{"formula": "Mg7V", "sg": "I4/mmm", "case": "+2.4% biaxial strain in the (110) plane", "xc": "LAK", "magnetic moment [μB/atom]": 0.00}
{"formula": "YFeGeO5", "sg": "P1", "xc": "r2SCAN", "magnetic moment [μB/atom]": 0.21}
{"formula": "Mn2 Ni5 Pt1", "sg": "P4/mmm, No. 123", "xc": "BLYP", "magnetic moment [μB/atom]": 1.19}
{"formula": "Ag4 Mn1 Ni3 O8", "sg": "R-3m, No. 166", "xc": "r2SCAN", "magnetic moment [μB/atom]": 0.44}
{"formula": "Fe", "sg": "Fm-3m, No. 225", "xc": "PBEsol", "remark": "doubtful", "magnetic moment [μB/atom]": 0.45, "measured": "Fe (Im-3m): saturation moment per atom = 2.2 μB (bulk)"}
{"formula": "Cr1 P2", "sg": "P6/mmm, No. 191", "xc": "SCAN", "remark": "not the ground state", "magnetic moment [μB/atom]": 0.96}
{"formula": "Br4 La1 Nd1", "case": "sheet, biaxial in-plane strain ε = +3%", "xc": "PBEsol", "magnetic moment [μB/atom]": 0.71}
{"formula": "N5 V1 W4", "sg": "I4/m, No. 87", "xc": "r2SCAN", "magnetic moment [μB/atom]": 0.24}
{"formula": "Co1 Mo1 W2", "sg": "Fm-3m, No. 225", "case": "under uniaxial strain of +1.6% in the [111] direction", "xc": "PBEsol", "magnetic moment [μB/atom]": 0.36}
{"formula": "Co7 Ir3", "sg": "P3m1, No. 156", "case": "under an applied pressure of 5 GPa", "xc": "r2SCAN", "magnetic moment [μB/atom]": 1.36}
{"formula": "Nb1 O8 Ti1 V2", "sg": "Pm, No. 6", "case": "(010) biaxial strain, ε = +1%", "xc": "PBEsol", "magnetic moment [μB/atom]": 0.25}
{"formula": "Cu1 Fe2 O4", "sg": "Fd-3m, No. 227", "xc": "WC", "magnetic moment [μB/atom]": 0.43, "measured": "saturation moment per atom = 0.186 μB (spinel, 0 K)"}
{"formula": "B4 Co1 Fe3", "sg": "Pm, No. 6", "xc": "r2SCAN", "magnetic moment [μB/atom]": 0.51}
{"formula": "CsRbMnCl4", "sg": "I4mm", "case": "spins alternating (110) planes", "xc": "PBE0", "magnetic moment [μB/atom]": 0.00}
{"formula": "MnBi", "sg": "P63/mmc", "case": "-2.25% biaxial strain in the (11-20) plane, other dimensions held", "xc": "LDA", "magnetic moment [μB/atom]": 1.40, "measured": "MnBi (P63/mmc): net moment = 2.05 μB/atom (at 5 K, by magnetometry, on a single crystal)"}
{"formula": "S5 Se1 Sn2 V1", "sg": "P3m1, No. 156", "case": "under uniaxial strain of -0.8% in the [1-100] direction", "xc": "rev-vdW-DF2", "magnetic moment [μB/atom]": 0.11}